Computed values

Formula & Symmetry & Case & Theory & Remark & Result & experimental value \\
\hline
fluorite-type scandium dihydride & Fm-3m & +2% (001) biaxial strain & GGA-PBEsol & without LO-TO splitting & top zone-centre optical mode 1190 cm-1 & - \\
rhombohedral C5Nb4V & R-3m & at a pressure of 6 GPa & PBE+SOC & - & density of states N(E) averaged over approximately E_F ± 0.2 eV 0.416 states/eV per atom & - \\
trigonal C2GePb3 & P3m1 & at a pressure of 2 GPa & LDA & - & density of states N(E) averaged over approximately E_F ± 0.2 eV 0.218 states/eV per atom & - \\
Hg3Cd & P63/mmc & - & GGA-PBE & - & density ρ 11.54 g cm⁻³; c-axis lattice parameter 5.461 Å & - \\
cubic potassium hexachlorostannate & Fm-3m & at a pressure of 1 GPa & CHGNet 0.3.0 (machine-learned potential) & without LO-TO splitting & top zone-centre optical mode 314 cm-1 & K2SnCl6 (Fm-3m) at ambient pressure: highest zone-centre phonon = 322 cm⁻¹ (powder, Raman spectroscopy) \\
orthorhombic MgNa2Se2 & Ibam & uniaxial strain ε = -2.4% along [001] & GGA-PBEsol & - & wavenumber of the lowest-lying optical phonon at the Brillouin zone centre (negative if imaginary) 60.33 cm-1; average electronic part of the relative permittivity 4.444; directionally averaged long-wavelength refractive index 2.108 & - \\
tetragonal B12GePb & P4/mmm & - & GGA-PBEsol & doubtful & directionally averaged hole effective mass (harmonic mean) 0.393 m₀ & - \\
GaSe & - & sheet & PBE+SOC & - & electron affinity χ 4.00 eV & - \\
trigonal Hg6S2SeTe3 & P31m & - & GGA-PBEsol & without LO-TO splitting & top zone-centre optical mode 249 cm-1 & - \\
Li4RuIrO6 & C2 & - & GGA-PBE & - & unit cell dimension a 5.115 Å; b 8.845 Å; c-axis lattice parameter 5.180 Å; density ρ 6.260 g cm⁻³; average nearest-neighbor distance ⟨d_NN⟩ 2.049 Å; lattice angle β of the conventional cell 109.2 deg & - \\
tetragonal CoCu2Ti & P4mm & - & EAM (force field) & doubtful: it relaxed to a cell whose proportions differ from the given one's by over 8% & V/N 13.2 A^3/atom & - \\
hexagonal Co3Cr3Ge2 & P-6m2 & - & LDA & - & calculated bandgap 0.00 eV & - \\
trigonal ordered W0.5Mo0.5N & P3m1 & -2.4% (0001) biaxial strain & GGA-PBE & - & density of states N(E) averaged over approximately E_F ± 0.2 eV 0.350 states/eV per atom; elastic strain energy 29.83 meV per atom; average in-plane normal stress (+ tensile, − compressive) -19.68 GPa & - \\
Li6MgCl8 & Fm-3m & - & PBE+D4 & - & calculated E_g^dir 6.422 eV & - \\
monoclinic indium sulfide & Cc & - & HSE06@PBE & - & calculated bandgap 2.52 eV & In2S3 (β, I41/amd): band gap = 2.0 eV \\
rhombohedral AgLa2Li3 & R-3m & - & MACE-MPA-0 (machine-learned potential) & - & formation energy -0.04 eV/atom & - \\
hexagonal MoNbS8Ti2 & P-6m2 & uniaxial strain ε = +1.6% along [11-20] & r²SCAN & - & density of states N(E) averaged over approximately E_F ± 0.4 eV 0.339 states/eV per atom & - \\
zinc-blende InAs & F-43m & +2.4% biaxial strain in the (111) plane & GFN1-xTB (tight binding) & - & elastic strain energy 7.618 meV per atom; average in-plane normal stress (+ tensile, − compressive) 1.825 GPa & - \\
cubic cadmium selenide & F-43m & keeping the CdS lattice & GGA-PBEsol & - & B_0 92 GPa & unstrained CdSe (P63mc): bulk modulus = 53 GPa \\
Pb2ZrTiO6 & I4mm & - & GGA-PBE & doubtful: it includes the strain energy of another functional's geometry & formation energy -2.37 eV/atom & - \\
SiO2 & P6222 & +2% biaxial strain in the (0001) plane & PET-MAD-S 1.6 (machine-learned potential) & - & elastic strain energy 4.867 meV per atom; average in-plane normal stress (+ tensile, − compressive) 2.872 GPa & - \\
rhombohedral N2NaNb & R-3m & uniaxially strained by +2% along [1-100], zero transverse strain & r²SCAN & - & average nearest-neighbor distance ⟨d_NN⟩ 2.210 Å; distance from nitrogen to the closest atom in its first coordination shell 2.112 Å; longest N–neighbour distance in the first coordination sphere 2.134 Å & - \\
cubic ordered GaSb0.25As0.75 & P-43m & - & GGA-PBEsol & - & V/N 24.1 A^3/atom & - \\
Na2FeO3 & Cmc21 & -0.5% biaxial strain in the (001) plane & LDA+U & doubtful & CBM effective mass 7.62 m₀ & - \\